First-principles data

1. LaBiO₄ (C2/c, monoclinic): r²SCAN+D4 calculated band gap E_g 1.47 eV
2. Cs₂ZrBr₅I (I4mm, tetragonal), -0.8% biaxial strain in the (100) plane: r2SCAN meta-GGA calculated band gap E_g 2.62 eV
3. SrCaPCl (P3m1): TPSSh calculated band gap E_g 2.65 eV
4. K₂PdO₂ (Cmc2₁, orthorhombic): HSE06 hybrid DFT calculated band gap E_g 3.30 eV
5. SrO₄Br₂ (Ccce, orthorhombic): N12-SX calculated band gap E_g 3.60 eV
6. SrMgGa4 (P6/mmm): HSE06 hybrid DFT calculated band gap E_g 0.00 eV
7. half-Heusler TiPdGe, +1.5% biaxial strain in the (110) plane: HSE06 hybrid DFT calculated band gap E_g 0.85 eV
8. Ba₂CaSeO₆ (Fm3̄m, cubic): GW (G0W0@r²SCAN) calculated band gap E_g 5.07 eV
9. CdI2-type TiTe₂, +4.5% shear strain between [1-100] and [0001]: PBEsol+DMFT calculated band gap E_g 0.00 eV; vs measured: unstrained TiTe2 (P-3m1): band gap = 0 eV (metallic, no gap)
10. Ir2MnAl (P4/mmm): HSE06 hybrid DFT calculated band gap E_g 0.00 eV
11. WMoSe3Te (P3m1): HSE06+D3(BJ) calculated band gap E_g 0.98 eV
12. Lu₂HfN₃ (P3̄m1, trigonal), on the lattice of Y2HfN3: HSE06 hybrid DFT calculated band gap E_g 0.00 eV